Calculated properties

compound & symmetry & case & measured & method & remark & result \\
\hline
quartz (SiO₂) & P3₂21, #154 & +1.2% equibiaxial strain in (0001) & unstrained SiO2 (quartz, P3121): static permittivity = 4.6 (at 1 kHz) & DFT (PBEsol) & - & static relative permittivity 4.6 \\
Li2Pt7Pd7 & C2 & +0.5% biaxial strain in the (001) plane & - & DFT (PBEsol) & - & calculated band gap 0.00 eV \\
tetragonal As2 W1 & I4/mmm, #139 & lattice fixed to that of WSi₂ & - & PBE+rVV10L & - & electronic density of states near the Fermi level (within about 0.2 eV) 0.531 states/eV per atom; average Fermi velocity 7.418 10⁵ m/s \\
Nb6CP5 & P2/m & at 9 GPa & - & DFT-LDA & - & electronic density of states near the Fermi level (within about 0.4 eV) 0.551 states/eV per atom \\
orthorhombic Ba3 Hf1 O9 Zr2 & Cmmm, #65 & shear strain of +3.6% between the [100] and [001] directions & - & DFT (PBEsol) & - & mean distance to the closest neighbouring atom 2.252 Å; distance from hafnium to the closest atom in its first coordination shell 2.080 Å; longest Hf–X distance (X = first-shell neighbor) 2.089 Å \\
trigonal S6 Sn1 Sr2 V1 & P3̄m1, #164 & at 3 GPa & - & DFT (PBEsol) & - & relative change in volume ΔV/V_0 -6.208 % \\
orthorhombic Mo3 S8 W1 & Imm2, #44 & - & - & GFN1-xTB (tight binding) & doubtful: it relaxed to a cell whose proportions differ from the given one's by over 8% & CBM effective mass 0.83 m_e \\
monoclinic Ag2 Co9 Cu1 & Pm, #6 & - & - & PET-OMat-S (machine-learned potential) & - & heat of formation 0.20 eV atom⁻¹ \\
monoclinic Se4 Ti1 Zr1 & P2/m, #10 & -1.5% equibiaxial strain in (100) & - & PBE+D3(BJ) & - & unit-cell edge length a 5.972 Å; lattice parameter b 3.559 Å; unit-cell parameter c 6.171 Å; mass per unit volume 5.760 g/cm^3; mean distance to the closest neighbouring atom 2.576 Å; distance from zirconium to the closest atom in its first coordination shell 2.648 Å \\
wurtzite AlSb & P6₃mc, #186 & shear strain of +2.25% between the [112̄0] and [0001] directions & - & AM05 & - & strain energy 1.076 meV per atom; shear stress σ_s 0.520 GPa \\
orthorhombic Nb1 Si2 Ti1 & Immm, #71 & - & - & optB88-vdW & doubtful: it includes the strain energy of another functional's geometry & heat of formation -0.37 eV atom⁻¹ \\
tetragonal Fe1 Mn4 Ni5 & P4/mmm, #123 & - & - & PET-OMat-S (machine-learned potential) & - & arithmetic mean of the Voigt and Reuss shear moduli 48.09 GPa; VRH-averaged elastic modulus E 130.3 GPa; C11 201.6 GPa; C12 92.72 GPa; C13 155.8 GPa; C33 189.2 GPa \\
HfMo2N3 & Cm & - & - & WC & - & calculated band gap 0.00 eV \\
ZnAl₂O₄ spinel & - & - & volume = 9.46 Å³/atom (diffraction) & MACE-MPA-0 (machine-learned potential) & - & V/N 9.8 Å³/atom \\
CoPtNi6 & Fm-3m & - & - & EAM (force field) & - & V/N 11.1 Å³/atom \\
cubic Si1 Zr1 & Fm3̄m, #225 & lattice fixed to that of ZrAs & - & DFT-LDA & - & electronic density of states near the Fermi level (within about 0.2 eV) 0.251 states/eV per atom; average Fermi velocity 4.458 10⁵ m/s; arithmetic mean of the Voigt and Reuss shear moduli 47.96 GPa; VRH-averaged elastic modulus E 125.9 GPa; C11 268.6 GPa; C12 33.10 GPa \\